| Crystal | Space group | Method | Result | lab value |
|---|---|---|---|---|
| K2Cu3ZnF12 | R-3m | r²SCAN | E_f -2.21 eV per atom | - |
| V2O3F3 | P1 | r²SCAN+U | energy offset ΔE to the next same-spin valence band 0.03 eV | - |
| Co1 Pa2 S6 | P2_1/c, no. 14 | r²SCAN | effective valence band density of states (300 K) 9.6e+19 per cm³; energy offset ΔE to the next same-spin valence band 0.00 eV; energy spacing ΔE between the α- and β-spin valence-band tops 0.05 eV | - |
| CsCl-type PdZn | - | r²SCAN | atomic volume 13.9 Å³/atom | PdZn (P4/mmm): volume 14.06 Å³/atom (diffraction) |
| magnesium monosulfide (MgS) | Pmmn, no. 59 | r²SCAN | E_f -1.57 eV per atom | MgS (niningerite, Fm-3m): formation enthalpy -348 kJ/mol, or -1.8 eV/atom (298.15 K) |
| La3Fe4CmO12 | Pm, no. 6 | r²SCAN+U | effective valence band density of states (300 K) 5.3e+19 per cm³; energy offset ΔE to the next same-spin valence band 0.02 eV; energy spacing ΔE between the α- and β-spin valence-band tops 0.04 eV | - |
| Al1 Pt2 | Pmma, no. 51 | r²SCAN | atomic volume 14.6 Å³/atom | - |
| O1 S2 Sr3 | C2/c, no. 15 | r²SCAN | hole mass 3° off the c-axis 0.39 mₑ; hole effective mass at 3° from the normal to the bc plane 1.3 mₑ; hole effective mass along the b axis 2.9 mₑ | - |
| YScCF2 | P3m1 | r²SCAN | 2p-projected electron count per F site in the occupied bands 5.6; barycentre of the filled part of the F 2p band referenced to the valence band edge E_v -6.55 eV | - |
| Co1 O6 Sr3 Zn1 | P-1, no. 2 | r²SCAN+U | electron DOS mass m_de 7.4 mₑ; electron effective density of states (Nc) at 300 K 5.1e+20 per cm³; CB1–CB2 separation within the CBM spin channel 0.00 eV; spin splitting between the conduction band edges 0.03 eV; hole eff. mass 3.4 mₑ; density-of-states mass m_d* for holes 4.8 mₑ | - |
| C9H11O3N | P1, no. 1 | r²SCAN+rVV10 | energy separation between the two highest valence bands 0.78 eV | - |
| As4 Ba3 Cd2 Li2 | P-3m1, no. 164 | HSE | calculated direct band gap 1.03 eV; bandgap calculated with spin–orbit coupling (SOC) 0.91 eV | - |